{"formula": "Heusler LiAg₂Sn", "xc": "r2SCAN+rVV10", "volume per atom [A^3/atom]": 17.8, "experiment": "volume = 17.90 Å³/atom (293 K, diffraction)"}